First-principles data

CoPt (P4/nmm) by DFT (r2SCAN) → E_f -0.09 eV per atom [observed: CoPt (P4/mmm): formation enthalpy -25 kJ/mol (thermochemical compilation)]
tetragonal TiMo2Pt2Al3 (P4mm, #99) by DFT (PBEsol) → E_f -0.51 eV per atom
tetragonal In3BiTe4 (I4/mmm, #139) by mBEEF (remark: doubtful: it includes the strain energy of another functional's geometry) → E_f -0.25 eV per atom
Na3LuCl6 (R3) by DFT (r2SCAN) → E_f -2.30 eV per atom
orthorhombic AlInPBi (Pmm2, #25) by DFT (PBEsol) → E_f -0.06 eV per atom
YPd2Al (R-3m) by PET-MAD-S 1.6 (machine-learned potential) → E_f -0.95 eV per atom
hexagonal TiV4AlC2 (P-6m2, #187) by r2SCAN+SOC → E_f -0.50 eV per atom
orthorhombic CaO4Br2 (Ccce, #68) by r2SCAN+rVV10 (remark: doubtful: it includes the strain energy of another functional's geometry) → E_f -0.99 eV per atom
orthorhombic BaSrIn2N2 (Imma, #74) by DFT (r2SCAN) → E_f -0.54 eV per atom
monoclinic HfZrPtSe6 (Cm, #8) by r2SCAN+rVV10 → E_f -1.14 eV per atom
LaYH4 (P4/mmm), 1 + 1 superlattice by hybrid DFT (HSE06) → E_f -0.76 eV per atom
orthorhombic Ag3NiCu2Sn2 (Amm2, #38) by DFT (r2SCAN) → E_f 0.12 eV per atom